Within HSE06 hybrid DFT, a nitrogen-for-oxygen substitution (site 1 of 3) in ZnSiO$_3$ [R3m, rhombohedral] (x_N = 16.7%) is found to have a theoretical largest spacing between adjacent energy levels near the Fermi level of 1.638 eV, a theoretical occupied-unoccupied gap of 1.638 eV, a net magnetic moment of the simulation cell (spin only) of 1 μB and a maximum spin magnetic moment on a single atom of 0.580 μB. The (010) surface of ScTiGe4 [Amm2] (3.7 Å film) was studied in DFT (PBEsol), where its workfunction equals 4.47 eV. Nb$_4$CoRu$_3$Al$_2$ [C2, monoclinic] was studied in r2SCAN meta-GGA, where its density of states N(E) averaged over approximately E$_F$ ± 0.4 eV equals 0.801 states/eV per atom. An aluminum-for-indium substitution (site 2 of 5) in In$_5$GaP$_3$As$_3$ [Pm, monoclinic] (1-in-10 replacement) was studied in DFT (PBEsol), where its ΔE$_{sub}$ equals -0.63 eV. A neutral niobium antisite on the hafnium site in Hf$_4$NbN$_4$ [I4/m, tetragonal] (36 atoms per supercell, pure elements as reference) was studied in HSE06 hybrid DFT (remark: doubtful: it includes the strain energy of another functional's geometry), where its formation energy E$_f$ equals 1.00 eV. Within rVV10, WSSe [Pmma, orthorhombic] is found to have a ΔE$_f$ of -0.68 eV/atom. Within r2SCAN meta-GGA, WO$_3$ [P-42$_1$m, tetragonal] is found to have a lattice constant a of 7.562 Å and a cell length c of 3.902 Å. the Ta$_3$Nb$_4$Rh(110) surface [P4/mmm, tetragonal] (9.2 Å thick film) was studied in HISS, where its density of states N(E) averaged over approximately E$_F$ ± 0.2 eV equals 0.834 states/eV per atom. Within r2SCAN meta-GGA, the Mn$_5$Ir(10-10) surface [P-62m, hexagonal] (3.8 Å thick film) (remark: doubtful) is found to have a workfunction of 3.83 eV. Sc$_2$IrCo [Fm-3m, cubic] was studied in r2SCAN meta-GGA, where its ΔE$_f$ equals -0.78 eV/atom. the KAuCdS$_2$(010) surface [P2/c, monoclinic] (10.7 Å thick film) was studied in HSE06 hybrid DFT, where its EA equals 2.42 eV. CaRuO$_3$ [P6$_3$22, hexagonal] was studied in MACE-MPA-0 (machine-learned potential), where its mean atomic volume equals 13.5 Å^3/atom. Experiment gives CaRuO3 (Pnma) a volume of 11.29 Å³/atom (diffraction).